DFT results

We ran PBEsol on the (110) surface of L10 NiFe (space group P4/mmm) (8.9 Å film) and found that its DOS within ~0.2 eV of E_F is 0.857 states/eV per atom and its maximum local spin moment is 2.974 μ_B.
We ran PBEsol on a (001) slab of NiCoSi (space group Pnma) (10.5 Å film) and found that its DOS within ~0.2 eV of E_F is 0.949 states/eV per atom.
In experiments on Co (cubic close-packed (fcc), nanocrystalline, Fm-3m), the ordered moment is 1.8 μB (film, 21.6 nm, for Co, 300 K, SQUID magnetometry). When cobalt metal (space group Fm-3m) is calculated with PBEsol, the DOS within ~0.2 eV of E_F is 1.140 states/eV per atom, the average Fermi velocity is 3.758 10⁵ m/s, the spin polarization P close to the Fermi level is -73.02 % and the maximum local spin moment is 1.669 μ_B.
We ran r2SCAN on a (010) slab of Ti3HfN2 (space group Amm2) (10.4 Å film) and found that its DOS within ~0.2 eV of E_F is 0.664 states/eV per atom.